- Sc2Cd (Fmmm): HSE06 hybrid DFT density of states within about 0.4 eV of the Fermi energy 0.853 states/eV per atom
- Sc2SbO2 (I4/mmm), Mo substituting for Sb, 1 in 5: HSE06 hybrid DFT ΔE_sub 2.45 eV
- Cd4Hg2Se5Te (P3m1), Ga substituting for Hg (site 2 of 2), 1 in 6: HSE06 hybrid DFT (remark: doubtful) total magnetization of the cell 0.000 μB, maximum atom-resolved spin moment 0.000 μB
- Fe4ZnGa (C2/m), (1 0 0) face, d_slab = 3.5 Å: HISS (remark: doubtful) E_vac − EF 3.29 eV
- Sr3Pd2Ge4 (C2/m): MACE-MPA-0 (machine-learned potential) shear modulus (VRH average) 25.44 GPa, aggregate Young's modulus Y (VRH) 65.37 GPa, Voigt-Reuss-Hill Poisson ratio ν_VRH 0.285, aggregate compressional wave velocity VP 3.885 km/s, isotropic aggregate VS 2.132 km/s, Debye temperature from elastic constants 241.2 K
- TaMo4CN4 (P3m1), Cr on the Mo site (site 1 of 4), Cr doping level: 6.25%: GGA-PBEsol unit-cell parameter a 2.872 Å, cell parameter along the c axis 14.04 Å, mean dopant–neighbour distance over the 6 closest atoms 2.166 Å, relative change in mean atomic volume -0.660 %
- CsTlCl2 (R3m), Cd on the Tl site, Cd doping level: 25%: DD-r2SCANH calculated energy gap between occupied and unoccupied states 3.025 eV, total magnetization of the cell 1 μB, maximum atom-resolved spin moment 0.343 μB
- AgIn4 (I4/m), (1 0 0) face, d_slab = 6.9 Å: GGA-PBEsol surface energy γ 0.45 J m-2
- ScAg8Zn2 (C2/m), (1 1 0) face, d_slab = 11.9 Å: GGA-PBEsol density of states within about 0.2 eV of the Fermi energy 0.429 states/eV per atom
- Sb6S2Te7 (C2/m): r2SCAN meta-GGA formation energy per atom -0.13 eV atom⁻¹
- RuRh7Pt4 (P-3m1), Al on the Pt site (site 1 of 2), Al doping level: 6.25%: HSE06 hybrid DFT density of states within about 0.4 eV of the Fermi energy 0.941 states/eV per atom
- ZrTa5Nb4 (P4/mmm), (1 1 0) face, d_slab = 9.3 Å: HSE06 hybrid DFT density of states within about 0.2 eV of the Fermi energy 0.950 states/eV per atom
- Fe2Pt2PdMn2Ni (C2/m): SOGGA magnetic moment per atom 1.68 μB per atom
- InGa2Te3 (Cm): r2SCAN+rVV10 formation energy per atom -0.41 eV atom⁻¹
- HfCu2 (P6/mmm), Ag on the Cu site, 1 in every 24 substituted: r2SCAN meta-GGA unit-cell parameter a 4.254 Å, cell parameter along the c axis 2.858 Å, mean dopant–neighbour distance over the 3 closest atoms 2.523 Å, relative change in mean atomic volume 1.056 %
- ScFeAl2 (P4/mmm), (1 1 0) face, d_slab = 6.2 Å: rMS-RPBEl (remark: doubtful: it includes the strain energy of another functional's geometry) surface energy γ 1.43 J m-2
- CaLaPdCu (F-43m), Sr on the La site, 1 in every 8 substituted: GGA-PBEsol (remark: doubtful) ΔE_sub 0.43 eV
- filled skutterudite ThPt4Ge12: r2SCAN+SOC density of states within about 0.4 eV of the Fermi energy 0.433 states/eV per atom
- AgAu3Sn (Cm): PET-OMat-S (machine-learned potential) shear modulus (VRH average) 13.64 GPa, aggregate Young's modulus Y (VRH) 39.07 GPa, ΔE_mix vs. I4/m Ag4Sn and I4/m Au4Sn -27.19 meV/atom, Voigt-Reuss-Hill Poisson ratio ν_VRH 0.432, aggregate compressional wave velocity VP 2.830 km/s, isotropic aggregate VS 0.981 km/s
- WSSe (Pm), neutral W vacancy (next to 2 S and 4 Se), 24 atoms/cell: HSEsol calculated widest gap in the density of states around EF 0.294 eV, calculated energy gap between occupied and unoccupied states 0.294 eV [experiment: WSSe (P3m1): optical gap 1.84 eV (film, 1 layer, photoluminescence band centre)]
- TlF (Pmmn), (0 1 0) face, d_slab = 8.9 Å: HSE06 hybrid DFT calculated bandgap 4.24 eV
- In2BSb3 (I-4m2), (1 0 0) face, d_slab = 8.5 Å: r2SCAN+SOC density of states within about 0.2 eV of the Fermi energy 0.144 states/eV per atom
- Ru2ZnAl3 (P4/mmm): r2SCAN+SOC density of states within about 0.2 eV of the Fermi energy 0.258 states/eV per atom
- ZrCuSn (P-6m2), Pb on the Sn site, 1 in every 12 substituted: SOGGA (remark: doubtful: it includes the strain energy of another functional's geometry) ΔE_sub 1.01 eV
- BaTiV2O8 (P-3m1): r2SCAN meta-GGA unit-cell parameter a 5.505 Å, cell parameter along the c axis 7.117 Å
- B2 PdIn, Sb on the Pd site, 1 in every 16 substituted: GGA-PBEsol ΔE_sub 2.65 eV
- TiWNi2Si2 (P2_1/m), (1 0 0) face, d_slab = 12.1 Å: r2SCAN meta-GGA surface energy γ 2.81 J m-2
- SrGeN2 (I-42d), (1 1 0) face, d_slab = 8.0 Å: GGA-PBEsol calculated bandgap 1.75 eV
- Zn4S3Te (R3m), neutral Zn vacancy (site 1 of 4), 32 atoms/cell: GGA-PBEsol (remark: doubtful) total magnetization of the cell 0.209 μB, maximum atom-resolved spin moment 0.040 μB
- SrZnBiH (P3m1): PET-OMat-S (machine-learned potential) incompressibility 39 GPa
- SrLaAuSTe2 (Cmcm), (010) surface, 14.4 Å film: GGA-PBEsol E_vac − E_CBM 2.99 eV
- Hg2MnTcF12 (C2/m): rev-vdW-DF2 (remark: doubtful: the cell isn't fully relaxed) density of states within about 0.4 eV of the Fermi energy 0.409 states/eV per atom, spin polarization near the Fermi level -24.92 %, maximum atom-resolved spin moment 2.686 μB, ΔE_mix vs. C2/m HgTcF6 and C2/m HgMnF6 3.653 meV/atom